First-principles data

formula & symmetry & case & functional & remark & result & measured \\
\hline
CdBrCl & Cm, monoclinic & - & PBE+D3(BJ) & - & mean distance from Cl to its 3 nearest neighbours 2.670 Å; mean distance from Br to its 3 nearest neighbours 2.778 Å & - \\
(11$\bar{2}$0)-oriented PbSb2O6-type calcium metaantimonate surface & - & thickness t = 5.3 Å & HSE06@PBE & - & calculated band gap 3.60 eV & bulk CaSb2O6 (layered structure, P-31m): band gap 3.6 eV \\
(10$\bar{1}$0)-oriented wurtzite zinc oxide surface & - & thickness t = 8.5 Å & vdW-DF-cx & - & ionization energy 5.96 eV & ionisation energy 7.82 eV ((10-10) face) \\
Zn$_{3}$Ti$_{3}$N & Fd$\bar{3}$m, cubic & neutral vacancy on the Ti sublattice, cell size N$_{atoms}$ = 28 & PBE & - & density of states within about 0.4 eV of the Fermi level 0.660 states/eV per atom & - \\
ZrSeTe & P3m1, trigonal & nanosheet, 2 ML & PBEsol & doubtful & work function 5.09 eV & - \\
(1 0 0)-oriented ordered Hf$_{0.5}$Ti$_{0.5}$O$_{2}$ surface & I$\bar{4}$m2, tetragonal & thickness t = 7.8 Å & HSEsol & - & electron affinity 3.39 eV & - \\
wurtzite GaAs & P63mc & (10-10) surface, 6.9 Å film & LDA & doubtful: it includes the strain energy of another functional's geometry & surface energy 0.67 J/m² & GaAs (zinc-blende, F-43m): surface energy 0.86 J/m² ((110) face) \\
Mo$_{3}$Se$_{2}$S$_{4}$ & - & nanosheet & r2SCAN+rVV10 & - & electron affinity 4.23 eV & - \\
MnCo$_{2}$Ti & Fm$\bar{3}$m, cubic & - & revPBE & - & magnetic moment 1.21 μB per atom & - \\
(1 1 0)-oriented monoclinic sodium hydroxide surface & P2$_{1}$/m, monoclinic & thickness t = 9.4 Å & AM05 & doubtful & surface energy 0.19 J/m² & - \\
SnCdF$_{6}$ & R$\bar{3}$, rhombohedral & - & PBE & - & calculated widest gap near the Fermi level 3.922 eV; calculated gap between filled and empty levels 3.922 eV & - \\
Rb$_{2}$SiBrI$_{5}$ & I4mm, tetragonal & - & r2SCAN & - & calculated smallest direct gap 0.531 eV & - \\
MoSTe & Cm & Bi substituting for Mo (next to 1 S and 5 Te), 25% Bi & r2SCAN+D3(BJ) & - & lattice constant a 30.08 Å; lattice constant b 3.285 Å; lattice constant c 5.835 Å; mean distance from the doped site to its 6 nearest neighbours 2.961 Å; change in volume per atom 7.545 % & - \\
(11$\bar{2}$0)-oriented CuPt-type In$_{0.5}$Ga$_{0.5}$P surface & - & thickness t = 4.0 Å & HSE06@PBE & - & ionization energy 5.93 eV & - \\
fcc iridium & Fm$\bar{3}$m, cubic & - & SevenNet-l3i5 (machine-learned potential) & - & bulk modulus 354 GPa & bulk modulus 365.79 GPa (298 K) \\
tetradymite-type Sb$_{2}$SeTe$_{2}$ & - & nanosheet, 1 monolayer & PBEsol+D3 & - & ionization energy 4.97 eV & - \\
ordered SnS$_{1.25}$Se$_{0.75}$ & P3m1, trigonal & - & PBE+D3(BJ) & - & volume 23.7 Å³ per atom & - \\
(1 1 0)-oriented ordered CdS$_{0.5}$Se$_{0.5}$ surface & P4/mmm, tetragonal & thickness t = 11.0 Å & PBEsol & - & density of states within about 0.2 eV of the Fermi level 0.084 states/eV per atom & - \\
ordered CrBr$_{1.5}$Cl$_{1.5}$ & - & nanosheet & PET-OMat-S (machine-learned potential) & - & formation energy -1.16 eV per atom & - \\
WGeSi & I4mm & (100) surface, 8.2 Å film & PBE & - & density of states within about 0.2 eV of the Fermi level 0.557 states/eV per atom & - \\
(0 1 0)-oriented VTiHfN$_{3}$ surface & Imm2, orthorhombic & thickness t = 4.4 Å & optB88-vdW & doubtful: it includes the strain energy of another functional's geometry & surface energy 1.60 J/m² & - \\
GeSb$_{2}$SeTe$_{3}$ & - & neutral vacancy on the Te sublattice (next to 3 Ge) in a sheet, pure-element reservoirs, 28-atom supercell & LDA & doubtful & formation energy 1.68 eV & - \\
InSc$_{2}$Y$_{2}$N$_{5}$ & I4mm, tetragonal & - & MACE-MPA-0+D3(BJ) (machine-learned potential) & - & bulk modulus 180 GPa & - \\
ordered SnS$_{1.5}$Se$_{0.5}$ & P3m1, trigonal & neutral interstitial H, cell size N$_{atoms}$ = 24 & PBE+D3(BJ) & - & largest shift of a host atom 0.119 Å & - \\